First-principles data

| compound | space group | system | measured | functional | atomic volume [Å³/atom] |
|---|---|---|---|---|---|
| H2HfTeO6 | R-3 | - | - | r²SCAN | 9.0 |
| LiZn | P4/mmm | - | LiZn (Fd-3m): volume 15.14 Å³/atom (diffraction) | GGA-PBE | 14.8 |
| In₆AlAs₄Sb₃ | Imm2 | ε_biax = -1% in the (001) plane | - | SevenNet-l3i5+D3(BJ) (machine-learned potential) | 30.1 |
| InGa₅P₆ | R3 | - | - | SevenNet-0 (machine-learned potential) | 21.7 |
| MnP-type PtGe | Pnma | ε_biax = +1.6% in the (001) plane | unstrained PtGe (Pnma): volume 16.08 Å³/atom (diffraction) | r²SCAN | 16.7 |
| Ag₂HgSn | F4̄3m | - | - | PET-OMAD-S (machine-learned potential) | 20.0 |
| cubic perovskite SrNbO₃ | Pm3̄m | - | SrNbO3 (Pnma): volume 13.07 Å³/atom (diffraction) | WC | 13.1 |
| ScInO₃ | R3c | ε_biax = -1% in the (101̄0) plane | - | r²SCAN | 12.1 |
| PbCdSeTe | R3m | - | - | GGA-PBE | 29.2 |
| VWO5 | Pmm2 | +3% biaxial strain in the (001) plane | - | GGA-PBE | 13.6 |
| MgZnO₂ | R3̄m | ε_biax = -2% in the (0001) plane | - | rigid-ion Morse (force field) | 9.0 |
| GeSn₄S₂Te₃ | I4mm | external pressure of 1 GPa | - | PET-OMAD-S (machine-learned potential) | 26.7 |
| Rb2Mn3GeF12 | R-3m | - | - | PBE+U | 17.5 |
| Ga₂AlN₃ | I4̄m2 | - | - | PET-MAD-S 1.6 (machine-learned potential) | 11.1 |
| SrPbPBr | Pmm2 | - | - | AM05 | 41.7 |
| K₂Co₂Ta₄O₁₃ | C2/m | - | - | PBE+U | 14.3 |